| crystal | symmetry | measured | functional | result |
|---|---|---|---|---|
| In$_{3}$PS$_{2}$ | P3m1, #156 | - | r²SCAN+rVV10, averaged at 300 K | mean hole effective mass m$_{h}$* 0.33 mₑ |
| KH4ClF4 | P4/nbm | - | r²SCAN+rVV10 | theoretical density 1.77 g/cm³; E$_{compound}$ − E$_{competing}$ phases 6 meV atom⁻¹; atomization energy per atom 3.32 eV per atom |
| rubidium lithium tin phosphide (RbLiSn$_{2}$P$_{2}$) | P$\bar{3}$m1, #164 | - | optB88-vdW | calculated energy gap 0.2 eV |
| Cs2O | Fm-3m | Cs2O (R-3m): smallest direct gap = 2.2 eV (powder, 4.2 K, optical absorption) | HSE | calculated minimum direct band gap 2.96 eV |
| cesium silver indium chloride double perovskite | Fm$\bar{3}$m, #225 | - | the Bethe-Salpeter equation (on r²SCAN's bands) | lowest singlet exciton binding energy from the Bethe–Salpeter equation 0.313 eV; splitting between the lowest singlet and the first non-dark singlet 305 meV |
| SrAlSiF | P3m1, #156 | - | r²SCAN | theoretical density 3.28 g/cm³; E$_{compound}$ − E$_{competing}$ phases 127 meV atom⁻¹; atomization energy per atom 4.42 eV per atom |
| 1T'-tantalum ditelluride | C2/m, #12 | - | r²SCAN+rVV10, for the best-conducting or the mean polarisation | first plasmon energy E$_{p}$ (best-conducting or mean polarisation) 19.52 eV |
| GaCl | Cmcm | - | r²SCAN+rVV10 | total magnetic moment per atom 0.0 μB per atom |
| strontium titanium oxide (Sr$_{2}$Ti$_{3}$O$_{8}$) | C2/m, #12 | - | r²SCAN | electronic contribution to the dielectric constant 4.35; lowest optical phonon frequency ω$_{opt}$(Γ) 47 cm^-1; highest phonon frequency at Γ with the non-analytical term correction 744 cm^-1; average polar-mode frequency ⟨ω⟩ 80 cm^-1 |
| K$_{4}$HfTe$_{3}$Cl$_{2}$ | P2$_{1}$/m, #11 | - | r²SCAN+rVV10 | formation energy -1.6 eV per atom |
| LiSbSe$_{2}$ | Fd$\bar{3}$m, #227 | - | r²SCAN, averaged at 300 K | mean hole effective mass m$_{h}$* 0.87 mₑ |
| α-zinc pyrovanadate | - | static permittivity = 9.67 (polycrystal, microwave dielectric measurement) | r²SCAN | static k value 9 |
| Li2TlAlS4 | I-42m | - | DD-r²SCANH with spin-orbit coupling | calculated energy gap 3.0 eV |
| sodium zinc oxide (Na$_{2}$ZnO$_{2}$) | P2$_{1}$/c, #14 | - | r²SCAN | volume 13 A^3/atom |
| magnesium molybdenum nitride (Mg$_{3}$MoN$_{4}$) | Pmn2$_{1}$, #31 | - | an independent-particle absorption spectrum (r²SCAN, shifted to HSE06's gap) | optical anisotropy Δn (589 nm) 0.032; index of refraction n for 589 nm light 2.37; calculated energy of the absorption threshold above the fundamental gap 0.07 eV |
| NbICl4 | C2/c | - | r²SCAN, of the electrons alone | refractive index anisotropy (Δn) 0.547; refractive index 2.205 |